Simulation summary

Crystal & Symmetry & Case & Theory & Remark & Result & lab value \\
\hline
Rb$_3$NbSeTe$_3$ & No. 160 & - & GW (G0W0@r²SCAN) & - & theoretical smallest direct gap 2.653 eV & - \\
lanthanum palladium aluminum germanide LaPdAl$_4$Ge$_2$ & No. 166 & - & r²SCAN & - & energy of formation -0.64 eV per atom & - \\
SnGe$_2$SiTe$_8$ & No. 81 & - & HSE & - & theoretical band gap 0.66 eV & - \\
Si$_3$GeC$_6$ & No. 8 & - & MACE-MPA-0 (machine-learned potential) & doubtful: it relaxed to a cell whose proportions differ from the given one's by over 8% & volume 10.0 Å³ per atom & - \\
strontium gold indium germanide SrAuIn$_2$Ge & No. 107 & +1% uniaxial strain along [110], other dimensions held & HSE03 & - & theoretical band gap 0.00 eV & - \\
yttrium scandium gallium nitride YSc$_2$GaN$_4$ & No. 160 & - & GGA-PBEsol & - & mean electron mass 0.31 electron masses & - \\
Sr-Ni compound SrNi & No. 194 & - & GGA-PBEsol & without LO-TO splitting & top optical phonon 286 cm⁻¹ & - \\
hexagonal MoSi$_2$ & - & -1.2% biaxial strain in the (10-10) plane & HSE & - & theoretical smallest direct gap 1.043 eV; energy relative to the unstrained cell 6.672 meV/atom; mean in-plane stress, positive in tension -6.904 GPa & - \\
lanthanum bromide LaBr$_2$ & No. 160 & +2.4% biaxial strain in the (0001) plane & vdW-DF-cx & - & mean Fermi velocity 1.102 10⁵ m/s; energy relative to the unstrained cell 6.649 meV/atom; mean in-plane stress, positive in tension 1.228 GPa & - \\
Zr-Pt-Au compound Zr$_4$PtAu & No. 123 & - & SOGGA & - & volume 19.8 Å³ per atom & - \\
CsAgSnCl6 & P312 & +6.75% shear strain between [11-20] and [1-100] & PET-MAD-S 1.6 (machine-learned potential) & - & energy relative to the unstrained cell 1.575 meV/atom; shear stress 0.216 GPa & - \\
In3AlPAs3 & Pmm2 & at 4 GPa & GGA-PBEsol & - & volume 24.6 Å³ per atom & - \\
Ru-Zn-Al compound RuZn$_2$Al$_6$ & No. 189 & - & HSE & - & volume 15.4 Å³ per atom & - \\
Fe-Pt compound Fe$_5$Pt & No. 65 & - & HSE & - & density of states within about 0.2 eV of the Fermi level 0.330 states/eV per atom; spin polarisation near the Fermi level -36.23 %; largest spin moment on one atom 3.247 μB & - \\
InGa3PAs3 & R3m & +1% uniaxial strain along [1-100] & CHGNet 0.3.0 (machine-learned potential) & without LO-TO splitting & top optical phonon 217 cm⁻¹ & - \\
Ag-Sn-Bi compound AgSnBi & No. 216 & - & r²SCAN & - & density of states within about 0.2 eV of the Fermi level 0.323 states/eV per atom; mean Fermi velocity 5.955 10⁵ m/s & - \\
SrCaRh2Sn2 & Imma & - & r²SCAN+D3(BJ)-ATM & - & volume 24.2 Å³ per atom & - \\
rhodium gallium germanide Rh$_2$GaGe & No. 225 & - & PET-OMat-S (machine-learned potential) & without LO-TO splitting & top optical phonon 185 cm⁻¹ & - \\
cobalt silver telluride CoAgTe$_4$ & No. 10 & at 1.5 GPa & BEEF-vdW & - & density of states within about 0.2 eV of the Fermi level 0.595 states/eV per atom & - \\
tantalum telluride TaTe$_4$ & No. 124 & - & r²SCAN & - & volume 30.3 Å³ per atom & TaTe4 (P4cc): volume = 28.89 Å³/atom (diffraction) \\
strontium calcium sulfide SrCaS$_2$ & No. 123 & +3% biaxial strain in the (001) plane & r²SCAN & - & theoretical band gap 2.89 eV & - \\
Sc3InB4 & Pmmm & - & vdW-DF-cx & - & theoretical band gap 0.00 eV & - \\
Sr-Al-Pt-Sn compound SrAlPt$_2$Sn & No. 119 & - & r²SCAN & - & volume 21.6 Å³ per atom & - \\
Hf-Rh-Ni-Zn compound HfRhNiZn & No. 119 & - & GGA-PBEsol & - & bulk modulus 186 GPa & - \\